{"compound": "Zr₂OsCu (1 1 0) surface", "space_group": "P4/mmm", "system": "9.2 Å thick", "method": "WC", "electron work function [eV]": 4.0}
{"compound": "In2Te3", "space_group": "R-3m", "system": "sheet, 2 layers", "method": "r2SCAN+rVV10", "electron work function [eV]": 5.4}
{"compound": "bct elemental tin (0 0 1) surface", "space_group": "I4/mmm", "system": "10.5 Å thick", "method": "GGA-PBE", "electron work function [eV]": 4.0, "measured": "Sn (I41/amd): work function 4.35 eV"}
{"compound": "Ti₂Ga", "system": "(101̄0) thin film, t ≈ 8 Å, outermost Ga atoms replaced with Sn", "method": "GGA-PBEsol", "electron work function [eV]": 4.3}
{"compound": "Sb2Te3", "system": "neutral Sb-on-Te antisite (3-fold site) in a sheet, 35-atom cell", "method": "revPBE", "remark": "doubtful", "electron work function [eV]": 4.7}
{"compound": "Co2GaAs", "system": "(001) film, about 9 Å thick (on the ordered crystal's own axes)", "method": "revPBE", "remark": "doubtful", "electron work function [eV]": 4.2}
{"compound": "Hf2ZrNb2S10", "system": "Sb substituting for S (site 6 of 10) in a sheet, 5% Sb", "method": "GGA-PBEsol", "remark": "doubtful", "electron work function [eV]": 5.5}
{"compound": "TiAl₄ (1 0 0) surface", "space_group": "C2/m", "system": "10.8 Å thick", "method": "GGA-PBE", "electron work function [eV]": 4.4}
{"compound": "ZrPtSi", "space_group": "Pnma", "system": "(010) surface, 3.9 Å film", "method": "SCAN", "electron work function [eV]": 4.4}
{"compound": "MoSi₂C₃ (0 1 0) surface", "space_group": "Imm2", "system": "19.2 Å thick", "method": "GGA-PBEsol", "electron work function [eV]": 5.2}
{"compound": "Co3Au", "space_group": "Pm-3m", "system": "(111) surface, 8.4 Å film", "method": "GGA-PBE", "electron work function [eV]": 5.1}
{"compound": "Cr₂NCl (112̄0) surface", "space_group": "P3m1", "system": "9.4 Å thick", "method": "GGA-PBE", "electron work function [eV]": 4.6}
{"compound": "NbSe₂ (niobium(IV) selenide)", "system": "As_Se defect in a sheet, doped with 3.12% arsenic", "method": "GGA-PBEsol", "remark": "doubtful: the cells may differ in a second way, such as a distortion that only some of them made, so their differences needn't come from the stated change", "electron work function [eV]": 5.5}
{"compound": "hcp Zn", "space_group": "P63/mmc", "system": "(10-10) surface, 13.7 Å film", "method": "GGA-PBE", "electron work function [eV]": 4.2, "measured": "Zn (P63/mmc): work function 4.31 eV (293 K, photoelectric threshold)"}
{"compound": "WTiO4", "space_group": "I-4m2", "system": "(100) surface, 3.9 Å film", "method": "r²SCAN", "electron work function [eV]": 3.9}
{"compound": "Sb₂SeTe₂", "system": "As_Te defect (6-fold site) in a sheet, doped with 7.14% arsenic", "method": "r²SCAN", "remark": "doubtful", "electron work function [eV]": 5.5}
{"compound": "NaFeO₂ (sodium ferrite)", "space_group": "R3̄m", "system": "(112̄0) facet, 7.1 Å thick", "method": "LDA", "electron work function [eV]": 3.5}
{"compound": "BaPSe₃ (0 1 0) surface", "space_group": "P2₁/c", "system": "4.1 Å thick", "method": "GGA-PBE", "electron work function [eV]": 4.3}
{"compound": "HfTi₂N₃ (101̄0) surface", "space_group": "P3̄m1", "system": "7.9 Å thick", "method": "BLYP", "electron work function [eV]": 3.4}
{"compound": "Si3CGe2", "space_group": "I-4m2", "system": "(100) surface, 5.4 Å film", "method": "GGA-PBEsol", "electron work function [eV]": 5.0}
{"compound": "W₂Re (0 0 1) surface", "space_group": "Fmmm", "system": "13.3 Å thick", "method": "GGA-PBE", "electron work function [eV]": 5.0}
{"compound": "Td-tungsten(IV) telluride", "system": "2D slab, 1-layer-thick film", "method": "PBE+D3(BJ)", "electron work function [eV]": 4.4, "measured": "WTe2 (Pmn21): work function 4.9 eV ((001) face, laser ARPES)"}
{"compound": "CoNiSi₂ (1 0 0) surface", "space_group": "P2₁", "system": "13.2 Å thick", "method": "GGA-PBE", "electron work function [eV]": 4.9}
{"compound": "Ni₂Al₅ (1 0 0) surface", "space_group": "C2/m", "system": "8.9 Å thick", "method": "r²SCAN", "electron work function [eV]": 4.1}